r²SCAN+U gives NbV4O5 (C2/m) a volume of 10.4 Å³ per atom.
r²SCAN predicts that the potassium thallium yttrium fluoride KTl2YF6 (Fm-3m) has a volume of 20.0 Å³ per atom.
GGA-PBE gives MgZrS2 (P63/mmc) a volume of 17.8 Å³ per atom.
r²SCAN gives the sodium tin antimonide Na2Sn2Sb (P-1) a volume of 32.7 Å³ per atom.
r²SCAN+rVV10 gives PdTeS (P3m1) a volume of 20.4 Å³ per atom.
r²SCAN predicts that Au2InSn2 (P63mc) has a volume of 23.9 Å³ per atom.
HSEsol predicts that InAgTe2 chalcopyrite has a volume of 32.8 Å³ per atom. Experimentally, it has a volume of 33.02 Å³/atom (diffraction).
r²SCAN predicts that Li2SrCa2 intermetallic (I4/mmm) has a volume of 37.4 Å³ per atom.
r²SCAN+rVV10 gives ThBa2P2S (P-3m1) a volume of 30.6 Å³ per atom.
r²SCAN+U gives the silver nickel fluoride Ag3Ni2F7 (Imm2) a volume of 12.7 Å³ per atom.
r²SCAN predicts that KBaHgBi intermetallic (P4/nmm) has a volume of 38.1 Å³ per atom.
HSE predicts that the sodium silver mercury fluoride Na2AgHgF7 (Imma) has a volume of 14.9 Å³ per atom.
r²SCAN+U predicts that CrV2O6 (Pc) has a volume of 9.3 Å³ per atom.
r²SCAN predicts that NaHgBi intermetallic (P4/nmm) has a volume of 29.3 Å³ per atom.
r²SCAN gives the scandium titanium selenide ScTi2Se4 (C2/m) a volume of 21.1 Å³ per atom.
r²SCAN gives TiFe2Co4Al intermetallic (P4/mmm) a volume of 11.9 Å³ per atom.
HSE06+D3 gives NaBiS2 (I41/amd) a volume of 22.0 Å³ per atom.
r²SCAN gives GdPtIn (P-62m) a volume of 22.1 Å³ per atom.
r²SCAN+rVV10 predicts that HfBe12 intermetallic (I4/mmm) has a volume of 8.9 Å³ per atom.
HSEsol predicts that the cesium strontium bromide CsSrBr3 (Imma) has a volume of 40.0 Å³ per atom.
r²SCAN gives Mg2Ti2NbN5 (I41/a) (no spin) a volume of 9.9 Å³ per atom.
r²SCAN predicts that Nd2TeS2 (P-3m1) has a volume of 29.1 Å³ per atom. Measurements on it find a volume of 28.33 Å³/atom (diffraction).
r²SCAN gives Sc2ZrO2S2 (P63/mmc) a volume of 14.8 Å³ per atom.
r²SCAN+U predicts that YbNiO3 (P21/c) has a volume of 10.4 Å³ per atom. Experiment gives it a volume of 10.35 Å³/atom (diffraction).